DFT results

1. rhombohedral LiSnS2 (space group R-3m): GGA-PBEsol mean atomic volume 18.9 A^3/atom
2. orthorhombic Ti3Ru3Ir2PtSn3 (space group Imm2): r²SCAN mean atomic volume 15.7 A^3/atom
3. monoclinic Cu4CoSi2S7 (space group C2): r²SCAN (remark: not the ground state) mean atomic volume 17.5 A^3/atom
4. tetragonal Nb5W3 (space group P4/mmm): PET-OMat-S (machine-learned potential) mean atomic volume 17.4 A^3/atom
5. monoclinic W2Mo3S5Se5 (space group Cm): r2SCAN+rVV10 mean atomic volume 19.4 A^3/atom
6. orthorhombic AgRh3Pt5 (space group Fmm2): r²SCAN mean atomic volume 15.0 A^3/atom
7. tetragonal Cu2Al5 (space group I4/mmm): GGA-PBEsol mean atomic volume 14.6 A^3/atom
8. tetragonal Ga2SiSe (space group I-42d): GGA-PBEsol mean atomic volume 23.0 A^3/atom
9. orthorhombic Ag2GeSSe2 (space group Cmc21): PET-OMAD-S (machine-learned potential) mean atomic volume 23.5 A^3/atom
10. hexagonal LiYbPb (space group P-6m2): MACE-MPA-0 (machine-learned potential) mean atomic volume 26.3 A^3/atom; vs experiment: volume 25.42 Å³/atom (293 K, diffraction)
11. β-MoGe2 (space group I4/mmm): PET-OMAD-S (machine-learned potential) mean atomic volume 14.8 A^3/atom; vs experiment: MoGe2 (Pnma): volume 15.65 Å³/atom (diffraction)
12. YSc3CNS2 (space group C2/m): HSE mean atomic volume 15.6 A^3/atom
13. rhombohedral Cd5Se3Te2 (space group R3m): r²SCAN mean atomic volume 31.3 A^3/atom
14. tetragonal ZnBa2CuO4 (space group P4/mmm): GGA-PBEsol mean atomic volume 17.1 A^3/atom
15. orthorhombic ScNiZnAl (space group Imm2): GGA-PBEsol mean atomic volume 14.4 A^3/atom
16. monoclinic SiSe (space group C2/m): rVV10 mean atomic volume 26.4 A^3/atom